Formula  Symmetry  Case  Theory  Remark  Result  measured
ordered Sn₀.₂₅Si₀.₇₅O₂  C2/m, monoclinic  -  revTPSS  -  me* 0.35 m_0  -
Rh₅B₄  P6₃/mmc, hexagonal  -  r2SCAN+rVV10  -  calculated energy band gap 0.00 eV  -
PdSe₂  Pa3̄, cubic  -  LDA  -  density of states within about 0.4 eV of the Fermi energy 0.562 states/eV per atom  -
ZrO2  P42/nmc  -  r²SCAN  -  calculated minimum vertical band gap 4.711 eV  ZrO2 (tetragonal, P42/nmc): smallest direct gap 5.87 eV (film, nanostructure, 5 nm layers in Al2O3 nanolaminate, Al2O3 absorption subtracted, optical transmission and reflection)
TiSiO₄  Cmmm, orthorhombic  +1.5% biaxial strain parallel to (010)  GGA-PBE  -  average volume per atom 9.6 A^3/atom  -
Ga₃P₂Sb  P3m1, trigonal  -  LDA  doubtful  C44 37.33 GPa; Hill-averaged Poisson ratio 0.256; empirically estimated Vickers hardness 6.451 GPa; longitudinal acoustic velocity (polycrystalline average) 5.159 km/s; transverse sound velocity vt of the polycrystalline aggregate 2.955 km/s; elastic Debye temperature θD 347.6 K  -
Pt₂CoSi₆  Immm, orthorhombic  -  LDA  -  enthalpy of formation -0.56 eV/atom  -
MnReS4  P-1  -1.5% uniaxial strain along [001]  MACE-MPA-0+D3(BJ) (machine-learned potential)  -  average volume per atom 17.4 A^3/atom  -
MnTiPb₂O₆  P4/mmm, tetragonal  -1% biaxial strain parallel to (001)  MACE-MPA-0 (machine-learned potential)  -  average volume per atom 12.2 A^3/atom  -
ordered Sc₀.₅In₀.₅N  P4/mmm, tetragonal  uniaxial [001] strain of +1%  GGA-PBE  -  calculated minimum vertical band gap 0.490 eV  -
layered α-AlLiO₂  -  +2.4% biaxial strain parallel to (0001)  GGA-PBE  -  average volume per atom 8.6 A^3/atom  unstrained AlLiO2 (P41212): volume 10.52 Å³/atom (diffraction)
Ge₂SiC₃  Cm, monoclinic  -  PET-OMat-S (machine-learned potential)  without LO-TO splitting  ω_max(Γ) 1487 cm-1  -
L12 PtFe₃  Pm3̄m, cubic  -  WC  -  density of states within about 0.2 eV of the Fermi energy 1.099 states/eV per atom; ⟨vF⟩ 3.151 10⁵ m/s; spin polarisation of the electronic states near the Fermi level -63.15 %; maximum spin magnetic moment on a single atom 2.783 Bohr magnetons  ordered moment 2.7 μB (Cu3Au type, for Fe, 4.2 K, atomically ordered)
Ti3CN2  Fmmm  -  PET-OMat-S (machine-learned potential)  -  average volume per atom 9.8 A^3/atom  -
NiCoTaSi₂  I4̄m2, tetragonal  -  PET-OMat-S (machine-learned potential)  -  bulk modulus 199 GPa  -
WZnO₄  P2/c, monoclinic  +0.5% biaxial strain parallel to (001)  mBJ  -  calculated minimum vertical band gap 3.841 eV  -
InAgS₂  I4̄2d, tetragonal  fixed AgInSe₂ cell  HSE  -  calculated minimum vertical band gap 0.857 eV  unstrained InAgS2 (chalcopyrite, I-42d): band gap 1.9 eV (298 K, low-temperature form)
PdO  F-43m  -  GGA-PBE  -  average volume per atom 14.7 A^3/atom  PdO (P42/mmc): volume 12.23 Å³/atom (diffraction)
ordered Cd₀.₂₅Zn₀.₇₅S  P3m1, trigonal  -  WC  -  calculated minimum vertical band gap 1.349 eV  Cd0.25Zn0.75S (alloy, P63mc): band gap 3.2 eV (film, optical absorption)
PdNi₃Mn₄  Im3̄m, cubic  at p = 12 GPa  r²SCAN  -  total magnetic moment per atom 0.02 Bohr magnetons per atom  -
Ni₈CoFe₂Mn  C2/m, monoclinic  -  SevenNet-0 (machine-learned potential)  -  bulk modulus 174 GPa  -
PbSe₂O₅  P2₁/c, monoclinic  uniaxial [010] strain of -0.5%  HSE06@PBE  -  calculated energy band gap 4.48 eV  -
CsRbClI  P4mm  -3.6% biaxial strain in the (001) plane  PBE0@PBE  -  calculated minimum vertical band gap 5.851 eV  -
KC  I4₁/acd, tetragonal  -  LDA  -  isotropic shear modulus μ (Hill approximation) 10.32 GPa; VRH-averaged elastic modulus E 27.51 GPa; C11 39.54 GPa; C12 21.93 GPa; C13 19.37 GPa  -